Simulation summary

DyVO4 (space group I41/amd) by HISS -> net moment 0.8 μB per atom
GdKTe₂ (space group R3̄m) by HSE -> net moment 1.8 μB per atom
Mo3Ge2Sn (space group P3m1) by r²SCAN -> net moment 0.4 μB per atom
AlRuCl₆ (space group R3̄m), +1% axial strain in the [0001] direction by rVV10 (remark: not the ground state) -> net moment 0.0 μB per atom
SnCu₂SiO₆ (space group Pmm2), [100], [010] shear strain component = +2.25% by HISS (remark: not the ground state) -> net moment 0.2 μB per atom
Zn₃Pd₆Mo₂Cr (space group Cmmm) by vdW-DF (remark: not the ground state) -> net moment 0.3 μB per atom
Ir₂VTaO₈ (space group Immm), ε_biax = -1% in the (001) plane by r2SCAN+rVV10 -> net moment 0.0 μB per atom
CrSb2 (space group I4/mcm) by LDA -> net moment 0.7 μB per atom [observed: saturation moment per atom 0.4 μB (saturation moment)]
B2 PdMn (space group Pm3̄m), (001) in-plane biaxial strain of +2.4%, no out-of-plane cell relaxation by r²SCAN (remark: not the ground state) -> net moment 2.3 μB per atom
Ni₃N (space group P6̄m2) by LDA -> net moment 0.1 μB per atom
ReTiSSe₃ (space group P3m1) by LDA -> net moment 0.0 μB per atom
FeIrCaGe₂ (space group F222) by r²SCAN -> net moment 0.6 μB per atom
Co₄RhTa (space group F4̄3m) by r²SCAN -> net moment 1.2 μB per atom
ErCoAg (space group Imma), on the lattice of ErCoZn by HSE -> net moment 1.4 μB per atom
Ni7Ag (space group Fm-3m) by r2SCAN-L -> net moment 0.5 μB per atom
PdMn₂Cr (space group Fm3̄m) by r²SCAN -> net moment 3.1 μB per atom